Task: estimate the HSE06 hybrid DFT result for a neutral vacancy on the Zr sublattice (site 1 of 2) in MgZr6Sn intermetallic in P-6m2 (supercell size: 24 atoms).
Answer: density of states within about 0.4 eV of the Fermi level 0.725 states/eV per atom

Q: What does DFT (PBEsol) give for Si-site Ga in A15 Nb3Si (site fraction 1/8)?
A: The density of states within about 0.4 eV of the Fermi level is 1.079 states/eV per atom.

Q: What does DFT (PBEsol) give for barium lead ruthenium oxide (Ba2PbRuO6) in I4/m?
A: The density of states within about 0.4 eV of the Fermi level is 0.336 states/eV per atom, the spin polarisation near the Fermi level is 28.90 % and the largest spin moment on one atom is 1.441 μB.

Task: estimate the HSE06 hybrid DFT result for lutetium dodecaboride in Fm-3m.
Answer: density of states within about 0.4 eV of the Fermi level 0.065 states/eV per atom

Task: estimate the DFT (PBEsol) result for a neutral vacancy on the Sn sublattice in MgSc2Sn intermetallic in P4/mmm (supercell size: 32 atoms).
Answer: density of states within about 0.4 eV of the Fermi level 1.039 states/eV per atom

Task: estimate the DFT (PBEsol) result for yttrium platinum silver germanide (Y2Pt3AgGe4) in P-4m2.
Answer: density of states within about 0.4 eV of the Fermi level 0.419 states/eV per atom

Task: estimate the BEEF-vdW result for dinickel boride in I4/mmm.
Answer: density of states within about 0.4 eV of the Fermi level 0.428 states/eV per atom

Task: estimate the rSCAN result for a neutral Pd antisite on the Pt site (site 2 of 4) in Pt9Pd2Au intermetallic in P4/mmm (supercell size: 24 atoms).
Answer: density of states within about 0.4 eV of the Fermi level 1.419 states/eV per atom

Task: estimate the r2SCAN meta-GGA result for Zr8Zn7Cu intermetallic in Cmmm (middle dopant pair).
Answer: density of states within about 0.4 eV of the Fermi level 0.647 states/eV per atom

Q: What does HSE06 hybrid DFT give for Hf-site Nb (6-fold site) in hafnium silicide (Hf3Si2) in P4/mbm (with 2.78% niobium)?
A: The density of states within about 0.4 eV of the Fermi level is 0.491 states/eV per atom.

Q: What does HSEsol give for a neutral vacancy on the Mn sublattice in MnAu7 intermetallic in I4/mmm (supercell size: 32 atoms)?
A: The density of states within about 0.4 eV of the Fermi level is 0.256 states/eV per atom, the spin polarisation near the Fermi level is -3.13 %, the net spin moment of the cell is 4.83 μB and the largest spin moment on one atom is 4.619 μB.

Q: What does MS0 give for B1 titanium(IV) carbide?
A: The density of states within about 0.4 eV of the Fermi level is 0.128 states/eV per atom.

Q: What does r2SCAN meta-GGA give for a neutral Ge antisite on the Al site in calcium gold aluminum germanide (Ca3AuAl3Ge2) in P31m (supercell size: 27 atoms)?
A: The density of states within about 0.4 eV of the Fermi level is 0.213 states/eV per atom.

Task: estimate the DFT-LDA result for molybdenum mononitride in P63/mmc.
Answer: density of states within about 0.4 eV of the Fermi level 0.437 states/eV per atom

Q: What does r²SCAN+rVV10 give for Cu-site Li (site 2 of 2) in Cu3Sn intermetallic in I4/mmm (site fraction 1/24)?
A: The density of states within about 0.4 eV of the Fermi level is 0.253 states/eV per atom.

Task: estimate the r²SCAN+rVV10 result for cobalt nickel germanide (CoNi13Ge2) in P-6m2.
Answer: density of states within about 0.4 eV of the Fermi level 1.024 states/eV per atom, spin polarisation near the Fermi level -62.19 % and largest spin moment on one atom 2.120 μB

Q: What does r2SCAN meta-GGA give for a neutral vacancy on the Ag sublattice in AgAl7 intermetallic in P4/mmm (supercell size: 32 atoms) (remark: doubtful)?
A: The density of states within about 0.4 eV of the Fermi level is 0.352 states/eV per atom.

Q: What does r2SCAN meta-GGA give for Cr2Al3 intermetallic in P4132?
A: The density of states within about 0.4 eV of the Fermi level is 0.719 states/eV per atom.

Task: estimate the HSE12s result for a neutral Al antisite on the vanadium site in VRh6Al intermetallic in P4/mmm (supercell size: 32 atoms).
Answer: density of states within about 0.4 eV of the Fermi level 0.495 states/eV per atom

Task: estimate the HSE06 hybrid DFT result for a neutral Se vacancy (next to 2 Ti and 1 W) in W2TiMoSe8 in Pmm2 (24-atom cell) (remark: doubtful: the average over energy may be far from the value at the Fermi level itself, and can even change the other way).
Answer: density of states within about 0.4 eV of the Fermi level 0.092 states/eV per atom

Task: estimate the DFT-LDA result for a neutral vacancy on the Ga sublattice (next to 3 P and 1 Sb) in Ga2In4P3Sb3 in P1 (supercell size: 36 atoms).
Answer: density of states within about 0.4 eV of the Fermi level 0.163 states/eV per atom

Task: estimate the r²SCAN+rVV10 result for Ni4Ti2ZrHfSi4 in Cm.
Answer: density of states within about 0.4 eV of the Fermi level 0.595 states/eV per atom

Q: What does DFT (PBEsol) give for N-site F (next to 3 Ta and 3 V) in tantalum niobium vanadium nitride (TaNbV2N4) in P-6m2 (site fraction 1/16)?
A: The density of states within about 0.4 eV of the Fermi level is 0.409 states/eV per atom, the spin polarisation near the Fermi level is 9.99 %, the net spin moment of the cell is 1.251 μB and the largest spin moment on one atom is 0.383 μB.

Task: estimate the HSE06 hybrid DFT result for Sc substituting for Sb in rhombohedral Sb in R-3m (3.12% Sc).
Answer: density of states within about 0.4 eV of the Fermi level 0.128 states/eV per atom

Task: estimate the SOGGA result for a neutral W vacancy (site 3 of 3) in TaW3S5Se3 in P3m1 (36-atom cell).
Answer: density of states within about 0.4 eV of the Fermi level 0.360 states/eV per atom

Q: What does N12 give for barium titanium oxide (BaTi4O6) in P4/mmm?
A: The density of states within about 0.4 eV of the Fermi level is 0.467 states/eV per atom.

Q: What does HSE06 hybrid DFT give for Al4Pd2Ca2SiGe in Amm2?
A: The density of states within about 0.4 eV of the Fermi level is 0.193 states/eV per atom, the shear modulus (Hill average) is 54.56 GPa, the Young's modulus (Hill average) is 135.7 GPa, the highest zone-centre vibration of the computed cell is 377.5 cm⁻¹, the energy of mixing from CaPdAl2Ge and CaPdAl2Si in the I4mm structure is 0.447 meV/atom and the Poisson's ratio (Hill average) is 0.243.

Q: What does DFT (PBEsol) give for hafnium tantalum niobium nitride (HfTaNbN3) in P3m1?
A: The density of states within about 0.4 eV of the Fermi level is 0.272 states/eV per atom.

Task: estimate the DFT (PBEsol) result for a neutral B interstitial in Zr3Pt2PdZn3 intermetallic in P31m (supercell size: 27 atoms).
Answer: density of states within about 0.4 eV of the Fermi level 0.584 states/eV per atom

Task: estimate the DFT (PBEsol) result for hafnium bismuth silicide (Hf9BiSi5) in Amm2 (middle dopant pair).
Answer: density of states within about 0.4 eV of the Fermi level 0.611 states/eV per atom and interaction energy of the pair (negative for attraction) -0.344 eV

Q: What does vdW-DF-C09 give for MgFe6P4 in P-6m2?
A: The density of states within about 0.4 eV of the Fermi level is 1.036 states/eV per atom.

As measured, NbCo2Al (Fm-3m) has an ordered moment of 0.67 μB (for Co).
Task: estimate the r2SCAN meta-GGA result for Heusler NbCo2Al in Fm-3m.
Answer: density of states within about 0.4 eV of the Fermi level 0.234 states/eV per atom and largest spin moment on one atom 1.187 μB